Calculated properties

* tetragonal Na$_2$GaH$_5$ (I4$_1$/amd): DFT-r2SCAN relative mass loss Δm/m$_0$ for the first H$_2$ release step 1.67 %
* pyrochlore Lu2V2O7 (Fd-3m), bands: r2scan: DFT-r2SCAN bandwidth W of the frontier d states 1.34 eV, largest hopping integral in the frontier d bands 0.186 eV, spread of the on-site energies of the frontier d orbitals 0.31 eV
* orthorhombic CaLaGe$_2$ (Amm2): DFT-r2SCAN calculated E$_g$ 0.00 eV
* orthorhombic MgMoO$_3$ (Pnma): r2SCAN+U calculated E$_g$^dir 1.34 eV
* β-ZrSi: DFT-r2SCAN formation energy from the elements -0.98 eV atom⁻¹; vs experimental value: ZrSi (phase not stated): formation enthalpy -155 kJ/mol (298 K)
* chalcopyrite CdGeP$_2$ (I-42d): the relaxation of a second structure type (r2SCAN) DFT-calculated bandgap of the α-NaFeO$_2$-type phase 0.00 eV
* orthorhombic Tl$_2$SnS$_3$ (Cmcm): DFT-r2SCAN formation energy from the elements -0.50 eV atom⁻¹
* monoclinic SrYScTe$_4$ (P2/m): DFT-r2SCAN bulk elastic modulus 34 GPa
* orthorhombic TiNb$_2$C$_3$ (Immm): DFT-r2SCAN formation energy from the elements -0.78 eV atom⁻¹
* orthorhombic Ba$_3$FeSbO$_7$ (Cmcm): r2SCAN+U formation energy from the elements -2.54 eV atom⁻¹
* Co2TiGe (Fm-3m), (110) surface: DFT-r2SCAN E$_{vac}$ − E$_F$ 4.38 eV
* tetragonal CaFe$_4$B$_4$ (P4$_2$/n): r2SCAN with spin-orbit coupling, self-consistent self-consistent r2SCAN magnetocrystalline anisotropy constant K -1.27 MJ/m³, MAE per magnetic atom (r2SCAN, self-consistent) -0.189 meV
* tetragonal CaCu$_2$P$_2$(001) slab (I4/mmm): DFT-r2SCAN surface energy σ 0.64 J m-2
* 2H-MoSe$_2$: rev-vdW-DF2 average volume per atom 20.5 Å³/atom
* alpha-Zn$_3$V$_2$O$_8$: DFT-r2SCAN bulk elastic modulus 131 GPa; vs experimental value: bulk modulus 115 GPa (powder, high-pressure XRD to 15 GPa)
* trigonal BaMg$_2$Cl$_6$ (P-31m): DFT-r2SCAN formation energy from the elements -2.40 eV atom⁻¹
* cubic Y$_{12}$Co$_6$Cu (Im-3): DFT-r2SCAN average volume per atom 23.7 Å³/atom
* MgSn2O5 (Cmcm): DFT-r2SCAN magnetization M 0.00 μB/atom
* monoclinic C$_6$H$_4$BO$_2$Br (C2/c): r2SCAN+rVV10 magnetization M 0.00 μB/atom
* matlockite-type BaClF (P4/nmm): DFT-HSE06 calculated E$_g$ 6.83 eV
* orthorhombic Eu$_3$Pd$_3$ZnAs$_4$ (Pmmm): DFT-r2SCAN G-modulus 37 GPa, Young's modulus 96 GPa
* orthorhombic Rh$_2$Sn (Pnma): DFT-r2SCAN average volume per atom 15.7 Å³/atom; vs experimental value: volume 15.94 Å³/atom (diffraction)
* orthorhombic RbNa$_2$P (Pmmn): AFQMC on cohesion (with the RPA's size correction) E$_{coh}$ (AFQMC) 1.99 eV atom⁻¹, ratio of the correlation contribution to the total cohesive energy 53.2 %
* Ruddlesden-Popper Sr$_2$TiO$_4$: the RPA on the bulk modulus (on r2SCAN's orbitals) bulk modulus in the random-phase approximation 140 GPa
* full-Heusler Fe$_2$VSi: PBEsol+DMFT at 600 K with a fixed double counting proportion of states on the magnetic ions at the poorer edge of the DMFT band gap, defined as 0 if the gap is absent or set by a broad band 0.00 %
* orthorhombic In$_2$S$_3$ (Imm2): r2SCAN+rVV10 G-modulus 14 GPa, Young's modulus 37 GPa
* monoclinic Ba$_3$Si$_2$As$_4$ (C2/c): DD-r2SCANH with spin-orbit coupling E$_g$^dir − E$_g$ (DD-r2SCANH) 0.11 eV
* monoclinic TiTa$_5$C$_6$ (C2/m): DFT-r2SCAN crystallographic density D$_x$ 12.94 g/cm^3, ΔE vs. competing phases 0 meV atom⁻¹, cohesive energy (E$_{coh}$) 8.29 eV atom⁻¹, DOS(E$_F$) 0.31 per eV per atom
* Si: AFQMC on cohesion (with the RPA's size correction) E$_{coh}$ (AFQMC) 4.758 eV atom⁻¹, ratio of the correlation contribution to the total cohesive energy 37 %; vs experimental value: cohesive energy 456 kJ/mol (heat of atomization)
* monoclinic Ge$_3$As$_2$P (C2/m): r2SCAN+rVV10 G-modulus 26 GPa, Young's modulus 62 GPa
* trigonal CaBPO$_5$ (P3$_1$21): diffusion Monte Carlo on cohesion (with LDA's fixed nodes, against r2SCAN) cohesive energy correction ΔE$_{coh}$ from diffusion quantum Monte Carlo -0.05 eV atom⁻¹
* orthorhombic BaSi$_6$N$_8$ (Imm2): r2SCAN+rVV10 G-modulus 115 GPa, Young's modulus 283 GPa